## AlOCl [Pmmn], sheet, 1 layer
rev-vdW-DF2 results
electron affinity: 2.2 eV

## trigonal In2GaAl9N12 [P31m]
PET-MAD-S 1.6 (machine-learned potential) results
shear modulus (Hill average): 106.3 GPa
Young's modulus (Hill average): 267.9 GPa
highest zone-centre vibration of the computed cell: 815.6 cm⁻¹
energy of mixing from GaAl3N4 and InAl3N4 in the P3m1 structure: -3.542 meV/atom

## tetragonal Ni3S4 [I41/amd], magnesium dopant on a nickel site (6-fold site), site fraction 1/12
PBEsol results
lattice constant a: 6.640 Å
lattice constant c: 9.375 Å
mean distance from the doped site to its 6 nearest neighbours: 2.424 Å
change in volume per atom: 2.565 %

## monoclinic HfTi2Co3Ge2Si [Pm]
PBEsol results
energy of formation: -0.7 eV/atom

## monoclinic NbMoSe4 [Cm]
LDA results
remark: doubtful: it includes the strain energy of another functional's geometry
energy of formation: -0.8 eV/atom

## NiS [Fm-3m], (001) surface, 18.6 Å film
LDA results
computed band gap: 0.0 eV
lab value: bulk NiS (hexagonal NiAs-type, low-temperature phase, P63/mmc): band gap = 0.15 eV (single crystal, optical reflectivity)

## tetragonal SrCaPCl [P4/mmm], (110)-oriented surface, 9.1 Å thin film
HSE06 results
ionization energy: 3.8 eV

## tetragonal AgCuSn [I4/mmm], (100)-oriented surface, 6.2 Å thin film
PBEsol results
remark: doubtful: the cells may differ in a second way, such as a distortion that only some of them made, so their differences needn't come from the stated change
mean distance to the nearest neighbour: 2.636 Å
distance between the film's outermost nuclei: 4.136 Å
shortest distance between two atoms: 2.604 Å

## W4Te3S5, sheet
PET-OMat-S (machine-learned potential) results
energy of mixing from WTe2 and WS2 as such sheets: -23.98 meV/atom

## orthorhombic Mg2ZnO3 [Immm], (001)-oriented surface, 18.1 Å thin film
PBE+D3(BJ) results
ionization energy: 4.4 eV

## Fe3Co2 [Fmmm], (010) surface, 7.9 Å film
PBEsol results
work function: 5.0 eV

## bcc Fe [Im-3m]
BLYP results
net moment: 2.4 μB/atom
lab value: saturation moment per atom = 2.18 μB (bcc, derived from saturation magnetisation)